Computed values

1. Y2RhNiAl in Imm2, orthorhombic: HSE06 hybrid DFT (remark: doubtful: it includes the strain energy of another functional's geometry) E_form -0.8 eV atom⁻¹
2. La2Ru2Ir2As3P in C2, monoclinic: HSE06 hybrid DFT E_form -1.0 eV atom⁻¹
3. LaCo2AsN in Cmcm, orthorhombic: DFT (PBEsol) E_form -0.8 eV atom⁻¹
4. Ca2Bi2SbPO8 in Cm, monoclinic: optB88-vdW (remark: doubtful: it includes the strain energy of another functional's geometry) E_form -1.9 eV atom⁻¹
5. InSnO3 in P-31m: HSE06 hybrid DFT E_form -1.5 eV atom⁻¹
6. W2S2SeTe in Cm, monoclinic: MS-B86bl (remark: doubtful: it includes the strain energy of another functional's geometry) E_form -0.5 eV atom⁻¹
7. In4PAs2Sb in I-42m, tetragonal: r2SCAN meta-GGA E_form -0.3 eV atom⁻¹
8. Sc2NiAs in Amm2: r2SCAN+rVV10 E_form -1.0 eV atom⁻¹
9. Nb4W3Mo2 in P-3m1, trigonal: r2SCAN meta-GGA E_form -0.1 eV atom⁻¹
10. CaCu8As4 in I4/m: SevenNet-0 (machine-learned potential) E_form -0.2 eV atom⁻¹
11. Mg2Si in P4/nmm, tetragonal: r2SCAN meta-GGA E_form -0.1 eV atom⁻¹ [experimental value: Mg2Si (Fm-3m): formation enthalpy -67 kJ/mol]
12. AuO in P21/c: r2SCAN+D3(BJ) E_form -0.1 eV atom⁻¹
13. TaTe2 in R3m, rhombohedral, freestanding sheet, 1L nanosheet: rVV10 E_form -0.1 eV atom⁻¹
14. LiLuF4 in I4_1/a, tetragonal: DFT (PBEsol) E_form -3.7 eV atom⁻¹
15. stannite Zn2CuGaSe4 in I-42m, tetragonal: DFT (PBEsol) E_form -0.6 eV atom⁻¹
16. L11 AuCu: r2SCAN+SOC (remark: doubtful: it includes the strain energy of another functional's geometry) E_form 0.0 eV atom⁻¹ [experimental value: AuCu (P4/mmm): formation enthalpy -18 kJ/mol (320 K)]
17. Ni6In2SnSb in P-6m2: r2SCAN meta-GGA E_form -0.1 eV atom⁻¹
18. Ti7Ni6 in R-3m: HSE06 hybrid DFT (remark: doubtful: it includes the strain energy of another functional's geometry) E_form -0.3 eV atom⁻¹
19. Ta2WSn in Ama2, orthorhombic: WC E_form 0.0 eV atom⁻¹
20. Ti2WGe2 in P4/mbm, tetragonal: PET-OMat-S (machine-learned potential) E_form -0.5 eV atom⁻¹
21. TaHf2S4Te2 in Cm, monoclinic: MS0 (remark: doubtful: it includes the strain energy of another functional's geometry) E_form -1.0 eV atom⁻¹
22. CrRuIrGa in F-43m, cubic: DFT-LDA (remark: not the ground state; doubtful: it includes the strain energy of another functional's geometry) E_form -0.2 eV atom⁻¹
23. Cs2SnCl6 in P-3m1, trigonal: HSE06 hybrid DFT E_form -1.6 eV atom⁻¹
24. In7P6As in Cm, monoclinic: r2SCAN+SOC (remark: doubtful: it includes the strain energy of another functional's geometry) E_form -0.4 eV atom⁻¹